intermetallic Ni$_{2}$CuGa$_{4}$ (I4/mmm) | DFT-r2SCAN | formation enthalpy -0.21 eV atom⁻¹
orthorhombic HgO, +1.12% shear deformation between [100] and [001] | HSE12 | theoretical band gap E$_{g}$ 2.99 eV; vs observed: unstrained HgO (Pnma): band gap = 2.2 eV (at an unstated temperature)
TiMoGe (Pmmn) | BEEF-vdW (remark: doubtful: it includes the strain energy of another functional's geometry) | formation enthalpy -0.38 eV atom⁻¹
intermetallic YScZn$_{2}$ (Fm$\bar{3}$m) | DFT-r2SCAN | formation enthalpy -0.40 eV atom⁻¹